Simulation summary

When HfAuIn intermetallic [P4/nmm] is calculated with r2SCAN, the enthalpy of formation is -0.37 eV per atom.

We ran r2SCAN on hcp In and found that its atomic volume is 26.5 Å^3/atom. In experiments on In (I4/mmm), the volume is 26.14 Å³/atom (diffraction).

When the tungsten molybdenum carbide W4MoC5 [P-6m2] is calculated with HSEsol, the computed band gap is 0.00 eV.

We ran r2SCAN on CdMgZnSSe2 [Cc] (-0.75% uniaxial strain along [010]) and found that its lattice constant a is 7.164 Å, its b-axis lattice constant is 12.23 Å, its c is 7.153 Å, its ρ_calc is 4.410 g/cm^3, its avg. NN distance r_NN is 2.430 Å and its smallest first-neighbour distance of zinc is 2.335 Å.